First-principles data

Crystal & Space group & Functional & Result & lab value \\
\hline
Cl3 Fe1 & Imm2 & HSE06+D3 & average volume per atom 26.6 Å³/atom & Cl3 Fe1 (R-3): volume = 23.12 Å³/atom (diffraction) \\
Cu1 In1 Sc1 & P-62m & DFT (r2SCAN) & average volume per atom 18.4 Å³/atom & - \\
Cl2 Mg1 O8 & P-3 & vdW-DF-cx & D$_{calc}$ 2.45 g/cm³; decomposition energy (negative if stable) 109 meV/atom & Cl2 Mg1 O8 (P21/c): density = 2.6 g/cm³ (298 K) \\
Ag1 Na4 O6 W1 & C2/m & DFT (r2SCAN) & enthalpy of formation -1.80 eV atom⁻¹ & - \\
Mn1 Ni1 Re2 Si2 & Ama2 & DFT (r2SCAN) & D$_{calc}$ 12.67 g/cm³; crystal binding energy relative to isolated atoms 5.59 eV atom⁻¹; D(E$_{F}$) 0.64 per eV per atom & - \\
vacancy-ordered double perovskite PtCs$_2$Cl$_6$ & Fm$\bar{3}$m, No. 225 & DFT (r2SCAN) & average volume per atom 30.7 Å³/atom & volume = 29.41 Å³/atom (diffraction) \\
C1 N2 O1 S2 & P-1 & r2SCAN+D4 & magnetic moment per atom 0.00 Bohr magnetons per atom & - \\
Au1 Te2 Y1 & C2/m & a learned potential, which relaxed it where DFT didn't & equilibrium volume predicted by a machine-learned interatomic potential 31.72 Å³/atom; MLIP formation energy of the MLIP-relaxed structure -0.873 eV atom⁻¹; MLIP E$_{hull}$ (MLIP-relaxed structure) 187 meV/atom & - \\
Cs1 F6 Pa1 & Cmme & r2SCAN+rVV10 & magnetic moment per atom 0.00 Bohr magnetons per atom & - \\
F2 Ra2 Te1 & I4/mmm & an optimally tuned hybrid with spin-orbit coupling & calculated band gap 3.93 eV & - \\
Ag1 Hg2 I5 Xe2 & P1 & r2SCAN+D4 & enthalpy of formation -0.27 eV atom⁻¹ & - \\
O7 Sc1 Si2 Y1 & C2 & DFT (r2SCAN) & calculated band gap 5.29 eV & - \\